Calculated properties

[Stillinger-Weber (force field)] wurtzite mercury telluride (P6_3mc): C44 = 13.02 GPa, VRH Poisson's ratio = 0.347, aggregate compressional wave velocity VP = 2.759 km s⁻¹, transverse sound velocity vt of the polycrystalline aggregate = 1.336 km s⁻¹, Debye temperature from elastic constants = 138.4 K [experiment: HgTe (F-43m): Poisson's ratio 0.35 (290 K, Hill average from single-crystal stiffnesses), longitudinal speed of sound 2.76 km/s (298 K); HgTe (zincblende, F-43m): Debye temperature 143 K (T → 0 limit, from elastic constants, ultrasonic pulse superposition)]
[r2SCAN+SOC] B2 AlRu (Pm-3m): C44 = 135.2 GPa, VRH Poisson's ratio = 0.273, aggregate compressional wave velocity VP = 6.869 km s⁻¹, transverse sound velocity vt of the polycrystalline aggregate = 3.836 km s⁻¹, Debye temperature from elastic constants = 537.0 K [experiment: Poisson's ratio 0.28 (polycrystal, experimental column of Table 8)]
[PET-OMat-S (machine-learned potential)] Ta4ZrN5 (P-6m2): C44 = 166.7 GPa, VRH Poisson's ratio = 0.235, aggregate compressional wave velocity VP = 6.602 km s⁻¹, transverse sound velocity vt of the polycrystalline aggregate = 3.885 km s⁻¹, Debye temperature from elastic constants = 573.1 K
[GGA-PBE] Ag (Fm-3m): C44 = 41.51 GPa, VRH Poisson's ratio = 0.362, aggregate compressional wave velocity VP = 3.560 km s⁻¹, transverse sound velocity vt of the polycrystalline aggregate = 1.654 km s⁻¹, Debye temperature from elastic constants = 212.3 K [experiment: C44 46 GPa (single crystal, 300 K), Poisson's ratio 0.367 (293 K, isotropic aggregate), longitudinal speed of sound 3.65 km/s (polycrystal, 295 K), transverse speed of sound 1.61 km/s (polycrystal, 295 K), Debye temperature 225 K (compiled low-temperature limit)]
[PET-MAD-S 1.6 (machine-learned potential)] Ru3SiGe4 (P3m1): C44 = 28.82 GPa, VRH Poisson's ratio = 0.361, aggregate compressional wave velocity VP = 4.811 km s⁻¹, transverse sound velocity vt of the polycrystalline aggregate = 2.244 km s⁻¹, Debye temperature from elastic constants = 289.1 K
[PET-OMAD-S (machine-learned potential)] Li6ZnS4 (P6_3mc): C44 = 14.54 GPa, VRH Poisson's ratio = 0.353, aggregate compressional wave velocity VP = 5.025 km s⁻¹, transverse sound velocity vt of the polycrystalline aggregate = 2.394 km s⁻¹, Debye temperature from elastic constants = 319.6 K
[GFN1-xTB (tight binding)] B2NP (P-6m2) (remark: doubtful: it relaxed to a cell whose proportions differ from the given one's by over 8%): C44 = 3.61 GPa, VRH Poisson's ratio = 0.430
[SevenNet-l3i5 (machine-learned potential)] zinc oxide (P6_3mc): C44 = 34.54 GPa, VRH Poisson's ratio = 0.367, aggregate compressional wave velocity VP = 5.858 km s⁻¹, transverse sound velocity vt of the polycrystalline aggregate = 2.688 km s⁻¹, Debye temperature from elastic constants = 389.7 K [experiment: ZnO (hexagonal, point group 6mm, P63mc): longitudinal speed of sound 6400 m/s (single crystal, extensional mode); ZnO (wurtzite, P63mc): Poisson's ratio 0.353 (Voigt average from measured single-crystal stiffnesses), transverse speed of sound 2945 m/s, Debye temperature 416 K (calorimetric, low-temperature limit)]
[MACE-MPA-0 (machine-learned potential)] AlIn2GaO6 (R3): C44 = 73.61 GPa, VRH Poisson's ratio = 0.307, aggregate compressional wave velocity VP = 6.752 km s⁻¹, transverse sound velocity vt of the polycrystalline aggregate = 3.561 km s⁻¹, Debye temperature from elastic constants = 530.0 K
[GGA-PBE] fcc iridium: C44 = 259.2 GPa [experiment: C44 256 GPa (single crystal, 300 K)]
[GGA-PBEsol] Ga3P2As (I-4m2), on the lattice of In3P2As (remark: doubtful): C44 = 35.29 GPa, VRH Poisson's ratio = -0.010, aggregate compressional wave velocity VP = 4.203 km s⁻¹, transverse sound velocity vt of the polycrystalline aggregate = 2.987 km s⁻¹, Debye temperature from elastic constants = 324.0 K
[PET-MAD-S 1.6 (machine-learned potential)] bct tin (I4/mmm): C44 = 1.86 GPa, VRH Poisson's ratio = 0.433, aggregate compressional wave velocity VP = 2.779 km s⁻¹, transverse sound velocity vt of the polycrystalline aggregate = 0.956 km s⁻¹, Debye temperature from elastic constants = 107.9 K [experiment: Sn (I41/amd): Poisson's ratio 0.34 (298 K), transverse speed of sound 1.67 km/s (298 K); Sn (phase not stated): longitudinal speed of sound 3.32 km/s (bulk (plate) velocity); Sn (tetragonal, I41/amd): Debye temperature 195 K (approximate)]
[SevenNet-l3i5 (machine-learned potential)] Re4Ag (I4/mmm): C44 = 57.11 GPa
[MACE-MPA-0 (machine-learned potential)] Co2FeCd (P4/mmm): C44 = 96.48 GPa, VRH Poisson's ratio = 0.295, aggregate compressional wave velocity VP = 5.178 km s⁻¹, transverse sound velocity vt of the polycrystalline aggregate = 2.792 km s⁻¹, Debye temperature from elastic constants = 389.2 K
[PET-MAD-S 1.6 (machine-learned potential)] In4Ga2As3Sb3 (P3m1): C44 = 22.64 GPa
[PET-OMat-S (machine-learned potential)] Ir2TlSi2 (P-3m1): C44 = 42.36 GPa